With PBE, we obtain for SnGe5 (C2/m, No. 12) ((001)-plane biaxial strain: -1%) an E(ε) − E(0) of 1.944 meV atom⁻¹ and a direction-averaged in-plane stress σ_ip (positive for tension) of -1.077 GPa.
With PBE+D3(BJ), we obtain for GaInSe2 (R3m, No. 160) ((0001)-plane biaxial strain: +1%) an E(ε) − E(0) of 1.353 meV atom⁻¹ and a direction-averaged in-plane stress σ_ip (positive for tension) of 0.845 GPa.
With PBEsol, we obtain for Pd3PtSe4S4 (P-1) (+3% biaxial strain in the (001) plane) (remark: doubtful) an E(ε) − E(0) of 12.87 meV atom⁻¹.
With LAK, we obtain for Pb2Si3C5 (C2, No. 5) (remark: doubtful: it includes the strain energy of another functional's geometry) a ΔH_f of 0.5 eV atom⁻¹.
With PBE, we obtain for TiHf4CN4 (R3m, No. 160) (under uniaxial strain of +1.5% in the [11-20] direction) a DOS near E_F (about ±0.2 eV) of 0.303 states/eV per atom, an E(ε) − E(0) of 2.853 meV atom⁻¹ and a σ (uniaxial, tension positive) of 5.437 GPa.
With PBE, we obtain for GaBP2 (R3m, No. 160) ((0001)-plane biaxial strain: +1%) a calculated smallest direct gap of 1.072 eV.
With HSE06, we obtain for orthorhombic SiS2 (Ibam) (at 2 GPa) a calculated band gap E_g of 3.4 eV.
Calculations on WZrCo2O8 (Amm2, No. 38) with PBE (remark: not the ground state) yield a lattice constant a of 6.642 Å, a length of lattice vector b of 5.952 Å, a cell parameter along the c axis of 8.548 Å, a D_calc of 5.120 g/cm^3 and an average distance from each atom to its closest neighbor of 1.834 Å.
Calculations on Si3Sn (P-4m2, No. 115) ((001)-plane biaxial strain: -1.6%) with MACE-MPA-0 (machine-learned potential) yield a lowest optical phonon frequency at Γ (imaginary shown as negative) of 107.1 1/cm.
With WC, we obtain for BeKSb (P6_3mc, No. 186) (remark: doubtful: it includes the strain energy of another functional's geometry) a ΔH_f of -0.1 eV atom⁻¹.
Calculations on Zr2SrBaO6 (Cmcm, No. 63) (+1.6% biaxial strain in (001), no Poisson relaxation) with mBJ (remark: doubtful) yield a directional harmonic mean hole mass ⟨1/m_h*⟩⁻¹ of 3.663 m_0.
With r²SCAN+D3(BJ), we obtain for SnSbCl (P3m1, No. 156) a V/N of 31 Å3/atom.
With r2SCAN, we obtain for CoPdSbAs (Pmm2) a V/N of 17 Å3/atom.
Calculations on rock-salt indium nitride ((001)-plane biaxial strain: -0.75%) with SevenNet-0 (machine-learned potential) yield an E(ε) − E(0) of 1.040 meV atom⁻¹ and a direction-averaged in-plane stress σ_ip (positive for tension) of -1.730 GPa.
Calculations on Fe6GaBi (P-6m2) (spins ferromagnetic) with PBEsol yield a lattice constant a of 5.310 Å, a cell parameter along the c axis of 4.235 Å, a D_calc of 9.857 g/cm^3 and an average distance from each atom to its closest neighbor of 2.507 Å.
Calculations on C15 NbCr2 (Fd-3m) (+3% biaxial strain in the (001) plane, other dimensions held) with WC yield a calculated band gap E_g of 0.0 eV.
With LDA, we obtain for GeSi5N8 (Pm, No. 6) ((010)-plane biaxial strain: +0.8%) a directional harmonic mean hole mass ⟨1/m_h*⟩⁻¹ of 1.118 m_0, an E(ε) − E(0) of 2.180 meV atom⁻¹ and a direction-averaged in-plane stress σ_ip (positive for tension) of 4.282 GPa.
With PBEsol0, we obtain for Y3ScO6 (R3, No. 146) (in the ScIn3O6 lattice) a calculated smallest direct gap of 7.370 eV.
With LDA, we obtain for W2SnMoSe4Te4 (Cm) a DOS near E_F (about ±0.4 eV) of 0.240 states/eV per atom.
Calculations on Zn2SnMgO4 (P-42m, No. 111) (under uniaxial strain of +1.6% in the [001] direction) with PBEsol yield a directional harmonic mean hole mass ⟨1/m_h*⟩⁻¹ of 1.530 m_0, an E(ε) − E(0) of 0.524 meV atom⁻¹ and a σ (uniaxial, tension positive) of 0.893 GPa.
With HSE06+D3(BJ), we obtain for GaInCu2O4 (P-3m1, No. 164) (under uniaxial strain of +1% in the [0001] direction) a calculated band gap E_g of 1.8 eV.
With r2SCAN, we obtain for Al2InYN4 (Cm, No. 8) a ΔH_f of -1.0 eV atom⁻¹.
In the lab, V (Im-3m) shows a volume of 13.85 Å³/atom (300 K, diffraction). With PBEsol, we obtain for hcp V (P63/mmc) a V/N of 13 Å3/atom.
With HSE06, we obtain for Mn2PCl (Cm, No. 8) a maximum atom-resolved spin moment of 3.815 μB.
With r2SCAN, we obtain for Bi3SbSeTe5 (Cm) a calculated band gap E_g of 0.7 eV.
Measurements on SiC (6H, P63mc) find a hole mass of 1 m_e (single overall value). With PBE, we obtain for silicon carbide (SiC) (P3m1, No. 156) a directional harmonic mean hole mass ⟨1/m_h*⟩⁻¹ of 0.570 m_0.
Calculations on ZrHf2Cr3N6 (Amm2, No. 38) (strained +4.5% in shear between [010] and [100]) with PET-OMat-S (machine-learned potential) yield an E(ε) − E(0) of 7.498 meV atom⁻¹ and a tangential stress of 5.091 GPa.
Calculations on ilmenite-type manganese metastannate with PBEsol (remark: not the ground state) yield a total magnetic moment per atom of 1.0 μ_B/atom.
Calculations on Al2CuCo2Ir (P-4m2, No. 115) with PBE yield a total magnetic moment per atom of 0.6 μ_B/atom.
With PBEsol, we obtain for Zn2SSe (P-4m2, No. 115) a calculated band gap E_g of 1.6 eV.
Calculations on In5PAs2Sb2 (R3m, No. 160) (at 1 GPa) with SevenNet-0 (machine-learned potential) yield a V/N of 31 Å3/atom.
With PET-OMat-S (machine-learned potential), we obtain for Ga3PAs2 (Cm) (Imm2 order) a V/N of 23 Å3/atom.